[GGA-PBE] ordered AlP0.6As0.4 in R3m, no. 160: volume = 22.2 Å³/atom
[GGA-PBE] Hf5NbC6 in C2/m, no. 12, biaxially strained by -1% in the (001) plane: volume = 12.1 Å³/atom
[MACE-MPA-0 (machine-learned potential)] ordered Ge0.5Si0.5O2 in Fmmm, no. 69: volume = 19.7 Å³/atom
[PET-MAD-S 1.6 (machine-learned potential)] YSc3AlN5 in R3m: volume = 11.3 Å³/atom
[PET-OMAD-S (machine-learned potential)] CdZn5O6 in Cm, no. 8, under uniaxial strain of +2% in the [100] direction: volume = 12.5 Å³/atom
[MACE-MPA-0 (machine-learned potential)] Ni3InBi in P-6m2, no. 187: volume = 16.8 Å³/atom
[MACE-MPA-0 (machine-learned potential)] WIr in Pm-3m: volume = 15.6 Å³/atom; vs measured: WIr (Pmma): volume 14.78 Å³/atom (diffraction)
[PET-MAD-S 1.6 (machine-learned potential)] HfTi8 in Amm2, no. 38, biaxially strained by +1% in the (001) plane: volume = 17.9 Å³/atom
[rev-vdW-DF2] SnMgS2 in P4mm, no. 99: volume = 24.4 Å³/atom
[SevenNet-l3i5 (machine-learned potential)] ditantalum nitride in P-3m1, no. 164: volume = 13.6 Å³/atom
[PET-OMat-S (machine-learned potential)] Ir2Al9 in P21/c, no. 14, under uniaxial strain of -1.2% in the [001] direction: volume = 16.4 Å³/atom; vs measured: unstrained Ir2Al9 (P21/c): volume 16.23 Å³/atom (diffraction)
[SevenNet-0 (machine-learned potential)] VMo2N3 in P63/mmc, no. 194: volume = 9.8 Å³/atom
[SevenNet-0 (machine-learned potential)] BaLaMn2Sb4 in I4mm, no. 107, biaxially strained by +1.2% in the (110) plane: volume = 29.3 Å³/atom
[GGA-PBE] Ni5Au3 in I4/mmm, -1% biaxial strain in the (110) plane: volume = 13.5 Å³/atom
[PET-MAD-S 1.6 (machine-learned potential)] BeGeAs2 in R3m: volume = 20.0 Å³/atom
[r2SCAN+D3(BJ)-ATM] PNbO4 in Cmcm, no. 63: volume = 10.9 Å³/atom
[GGA-PBEsol] Pb3ZrTi2O9 in Pmm2, no. 25, biaxially strained by +1% in the (100) plane: volume = 13.5 Å³/atom
[r2SCAN+rVV10] GaSnN2 in R-3m, no. 166, at 7.5 GPa: volume = 11.3 Å³/atom
[r²SCAN] SrAg2ZrSe4 in Cmm2, no. 35 (remark: doubtful: it relaxed to a cell whose proportions differ from the given one's by over 8%): volume = 25.0 Å³/atom
[GFN1-xTB (tight binding)] ordered Sn0.5Ge0.5 in P63/mmc, no. 194 (remark: doubtful: it relaxed to a cell whose proportions differ from the given one's by over 8%): volume = 21.4 Å³/atom
[GGA-PBEsol] MgZn3S2Se2 in P3m1, no. 156, at 4 GPa: volume = 20.5 Å³/atom
[GGA-PBEsol] LiV2O4 in Fd-3m, no. 227, under uniaxial strain of -3% in the [001] direction: volume = 9.6 Å³/atom; vs measured: unstrained LiV2O4 (Fd-3m): volume 10.00 Å³/atom (295 K, diffraction)
[PET-OMAD-S (machine-learned potential)] YScInN3 in I4mm, no. 107, biaxially strained by -2% in the (100) plane: volume = 12.4 Å³/atom
[GGA-PBE] ordered Sn0.25Si0.75 in P-4m2, no. 115: volume = 24.3 Å³/atom
[PET-OMat-S (machine-learned potential)] LuCu6Al6 in Immm, no. 71, biaxially strained by +1.6% in the (001) plane: volume = 14.7 Å³/atom
[MACE-MPA-0 (machine-learned potential)] CoCu in Pm-3m, no. 221, at 10 GPa: volume = 11.0 Å³/atom
[GGA-PBEsol] iron monoantimonide in Cmcm, no. 63: volume = 16.8 Å³/atom
[PBE+D3] InGa2P3 in P3m1, no. 156, under uniaxial strain of -1% in the [0001] direction: volume = 22.2 Å³/atom
[PET-OMat-S (machine-learned potential)] Sn4CSi3 in Pmm2, no. 25: volume = 24.7 Å³/atom
[MACE-MPA-0 (machine-learned potential)] Sn4SeSTe2 in P2/m: volume = 29.5 Å³/atom
[GGA-PBEsol] ScCu2InO4 in C2/m, no. 12: volume = 13.2 Å³/atom
[SevenNet-0 (machine-learned potential)] Al3Cu in Pm-3m, no. 221: volume = 15.0 Å³/atom